Simulation summary

Task: estimate the RPBE result for zinc-blende ZnSe (+1% biaxial strain in the (001) plane).
Answer: computed band gap Eg 1.1 eV
In experiments on unstrained ZnSe (F-43m), the band gap is 2.7 eV (bulk).

Q: What does GFN1-xTB (tight binding) give for Mo3ReS6Se2 (P3m1) (remark: doubtful: it relaxed to a cell whose proportions differ from the given one's by over 8%)?
A: The atomic volume is 18 Å3/atom.

Q: What does PBE give for Cs2 Cu1 In1 O2 (#12)?
A: The atomic volume is 33 Å3/atom.

Task: estimate the revTPSS result for Pb1 S1 Sn1 Te1 (#123) (at 1 GPa).
Answer: atomic volume 29 Å3/atom

Task: estimate the PBE result for SnGe (I-4m2) (at 6 GPa).
Answer: average DOS within approximately ±0.2 eV of the Fermi level 0.391 states/eV per atom and avg. Fermi velocity vF 13.22 10⁵ m/s

Task: estimate the PBEsol result for As1 Mn1 P1 V1 (#156).
Answer: net spin moment 0.4 μ_B/atom

Task: estimate the PBE result for B1 Co1 Ru1 (#69).
Answer: net spin moment 0.5 μ_B/atom

Q: What does HSE06@PBE give for carbon (#227) (-0.5% biaxial strain in the (111) plane)?
A: The computed direct gap Eg,dir is 6.856 eV.
When unstrained C (diamond, Fd-3m) is measured, the smallest direct gap is 7.3 eV.

Q: What does r2SCAN give for Nb2WMoO8 (Pmmm)?
A: The average DOS within approximately ±0.4 eV of the Fermi level is 0.440 states/eV per atom.

Task: estimate the r2SCAN result for cubic double perovskite BYNO (+1.5% biaxial strain in the (110) plane).
Answer: atomic volume 15 Å3/atom
In the lab, unstrained Ba2YNbO6 (Fm-3m) shows a volume of 14.99 Å³/atom (diffraction).

Q: What does PBEsol give for Co1 Ni2 Ru1 Si8 (#10) (remark: doubtful: it includes the strain energy of another functional's geometry)?
A: The formation energy from the elements is -0.5 eV atom⁻¹.

Q: What does LDA give for hafnium silicate (#65) (remark: without LO-TO splitting)?
A: The highest-frequency Γ mode without LO–TO splitting is 871 cm⁻¹.
As measured, HfSiO4 (I41/amd) has a highest zone-centre phonon of 1022 cm⁻¹ (powder, Raman spectroscopy).

Q: What does MACE-MPA-0 (machine-learned potential) give for Hf7 O16 Sr2 (#148) (-2.25% biaxial strain in the (0001) plane, other dimensions held)?
A: The strain-induced change in total energy is 18.46 meV/atom and the average of the two in-plane principal stresses (tension taken as positive) is -10.94 GPa.

Q: What does PBE+D3(BJ) give for S1 Se1 V1 (#164)?
A: The density of states at the Fermi energy is 0.285 states/eV per atom, the electron spin polarization in an energy window around EF is -22.57 % and the maximum local spin moment is 0.692 Bohr magnetons.

Q: What does PBE0@PBE give for yttrium orthoaluminate (#12)?
A: The computed band gap Eg is 6.5 eV.

Task: estimate the PBE result for MnFeP2O6 (Cm).
Answer: mass density 2.866 g/cm3, average nearest-neighbor distance 1.664 Å, lattice parameter a 6.469 Å, cell length b 5.666 Å, c-axis lattice parameter 9.008 Å and ∠(a, c) of the conventional cell 109.4 °